First-principles data

elpasolite-type (NH4)2NaInF6 by DFT-r2SCAN -> density 3.04 g/cm³, energy above competing phases 7 meV/atom, cohesive energy 3.65 eV/atom
tetragonal Hf3Si in P42/n, ion: He, by: interstitial, directions: 1 by a learned potential (on structures that it relaxed and DFT didn't) -> migration barrier for interstitial He along the easiest path, by a learned potential 0.17 eV
KLuZnSe3 in Cmcm by DFT-r2SCAN -> volume 26.8 Å³/atom
Na2ZnS2 in Ibam by DFT-r2SCAN -> formation energy -1.17 eV/atom
hexagonal Zr5Sb3Se in P63/mcm by r2SCAN+rVV10 -> computed band gap 0.00 eV
monoclinic Ca2Au9Zn3 in C2/c by DFT-r2SCAN -> bulk modulus 99 GPa
NiZnGa4 in I4/mcm by DFT-r2SCAN -> density 7.31 g/cm³, energy above competing phases 34 meV/atom, cohesive energy 3.07 eV/atom, states at Fermi level 0.32 per eV per atom
TaCo47Ga16 in Fmm2 by DFT-r2SCAN -> largest atomic moment 2.19 μB, magnetisation 1.22 T, size of the spin polarisation at Fermi level 48 %, lead of parallel spins over the best other order 31 meV per magnetic atom
tetragonal NaCuIn2Te4 (101) surface in I-4 by r2SCAN+rVV10 -> surface energy 0.38 J/m2
Os2Al3 in I4/mmm, (001) surface by RPA, on RPBE's structures -> adsorption energy of CO in the RPA -0.40 eV
orthorhombic Hf3BN2 in Cmcm by DFT-PBEsol -> shear modulus 157 GPa, Young's modulus 390 GPa
Ba6PtTi5O18 in P3m1, element: Pt by PBEsol+U+V (U and V by linear response) -> largest moment of an atom by PBEsol+U+V 0.00 μB
trigonal Zr2(CN2)N2 in P-3m1 by r2SCAN+rVV10 -> density 4.76 g/cm³, energy above competing phases -70 meV/atom, cohesive energy 6.88 eV/atom
CaSb4Te7 in P-3m1 by r2SCAN+rVV10 -> shear modulus 20 GPa, Young's modulus 50 GPa
tetragonal Ca2AuSn in P4/mmm by DFT-r2SCAN -> computed band gap 0.00 eV
cubic CaPb15Te16 (100) surface in Im-3m by DFT-r2SCAN -> surface energy 0.22 J/m2
orthorhombic MnAl6 in Cmcm by DFT-r2SCAN -> bulk modulus 91 GPa
tetragonal AgMg2GaSe4 in I-42m by r2SCAN+rVV10 -> bulk modulus 55 GPa
orthorhombic Y2GaAs in Cmcm by DFT-r2SCAN -> surface energy of the lowest termination of the easiest face 0.81 J/m², work function of the lowest termination of the easiest face 3.52 eV
WTc2As12 in C2/c by DFT-HSE06 -> computed band gap 0.00 eV
tetragonal ErTaSi in P4/nmm by DFT-PBEsol (remark: 4f moments left out; the magnetic order is undecided) -> magnetic moment 0.14 μB/atom
zinc-blende GaN in F-43m by DFT-r2SCAN -> formation energy -0.65 eV/atom [lab value: GaN (P63mc): formation enthalpy -160 kJ/mol (298 K, thermochemical tables)]
tetragonal Nb5S2 (001) surface in I4/mmm by the study of adsorption in HSE06+D4 (starting from r2SCAN's structures) -> adsorption energy of H by HSE06+D4 0.31 eV
B2 TiFe by DFT-r2SCAN -> density 6.79 g/cm³, energy above competing phases -49 meV/atom, cohesive energy 4.90 eV/atom, states at Fermi level 0.19 per eV per atom [lab value: density 6.5 g/cm³ (CsCl type)]